Computed values

Compound & Symmetry & Case & Theory & Remark & Calculated E_gap [eV] & expt. \\
\hline
ZrNiGe half-Heusler & - & - & MS-PBEl & - & 0.71 & - \\
BaSrAgCuO4 & Pmmm & - & DFT-r2SCAN & - & 0.00 & - \\
Au3In3Sn & R-3 & - & DFT-r2SCAN & - & 0.00 & - \\
(010)-oriented Cd4S3Se surface & Pmn2_1 & 14.4 Å film & HISS & - & 2.54 & - \\
KAg3ZrSe4 & P-43m & - & DFT-HSE06 & - & 2.12 & - \\
(100)-oriented HfPtPd2 surface & I4/mmm & 9.9 Å film & DFT-HSE06 & - & 0.00 & - \\
Co2ZnAl3 & P4/mmm & - & PBEsol+DMFT & - & 0.00 & - \\
(001)-oriented Hf2ZnC surface & Cmcm & 4.5 Å film & DFT-PBEsol & - & 0.00 & - \\
(100)-oriented AlNbO4 surface & I4_1md & 9.7 Å film & DFT-HSE06 & - & 3.44 & - \\
Pb4SnS5 & I4/m & - & DFT (LDA) & doubtful: the gap is so narrow that the bands may be crossed or inverted & 0.02 & Pb0.8Sn0.2S (alloy, Pnma): band gap = 1.22 eV (295 K, diffuse reflectance) \\
NbMnAs & P-62m & (10-10) surface, 16.7 Å film & HSE12s & not the ground state & 0.00 & - \\
Mg3Mn2SnBr18 & P-1 & - & DFT-PBEsol & doubtful: it relaxed to a cell whose proportions differ from the given one's by over 8% & 0.57 & - \\
TaSiP & P4/nmm & (100) surface, 5.1 Å film & DFT-HSE06 & - & 0.00 & - \\
andalusite-type Al2GeO5 & - & - & DFT-HSE06 & - & 5.68 & - \\
(10-10)-oriented Sc6IrAs2 surface & P-62m & 6.3 Å film & r2SCAN+D3(BJ)-ATM+SOC & - & 0.00 & - \\
(001)-oriented ScIrGa2 surface & P2_1/m & 9.6 Å film & DFT-HSE06 & - & 0.00 & - \\
(110)-oriented RuPt4Pd surface & P4/mmm & 5.8 Å film & optB88-vdW & - & 0.00 & - \\
(110)-oriented Ta3VW2 surface & P4/mmm & 9.0 Å film & DFT-PBEsol & - & 0.00 & - \\
(11-20)-oriented TiMo2RuN4 surface & P-3m1 & 4.3 Å film & DFT-r2SCAN & - & 0.00 & - \\
(110)-oriented half-Heusler HfRhAs surface & - & 10.6 Å film & r2SCAN+SOC & - & 0.00 & - \\
ZrRuIr2 & P4/mmm & - & DFT-r2SCAN & - & 0.00 & - \\
Sr2NiO3Cl & P4/nmm & - & DFT-HSE06 & - & 0.00 & - \\
Ba2SrIn & I-4 & (110) surface, 10.0 Å film & MS-B86bl & - & 0.00 & - \\
(110)-oriented In2AlAs3 surface & C222_1 & 5.6 Å film & rMS-RPBEl & doubtful: the cells may differ in a second way, such as a distortion that only some of them made, so their differences needn't come from the stated change & 0.62 & - \\
TbPt2In & P6_3/mmc & - & HISS & - & 0.00 & - \\
Co4NiCu2 & R-3m & - & mTASK & - & 0.00 & - \\
(10-11)-oriented YFe6Si6 surface & P6/mmm & 11.1 Å film & DFT-PBEsol & - & 0.00 & - \\
(100)-oriented D022 TaNi3 surface & - & 5.4 Å film & DFT-HSE06 & - & 0.00 & - \\
Ti5Ru4Al & P4/mmm & (110) surface, 8.7 Å film & HSEsol & - & 0.00 & - \\
Sc2CoSi2 & C2/m & (010) surface, 7.8 Å film & DFT-r2SCAN & - & 0.00 & - \\
InGeS3 & P-31m & two-dimensional (2D) nanosheet, 4 layers & HSE06+D3 & - & 2.28 & - \\
KGeNO & Pca21 & (100) surface, 11.5 Å film & GAM & - & 2.32 & - \\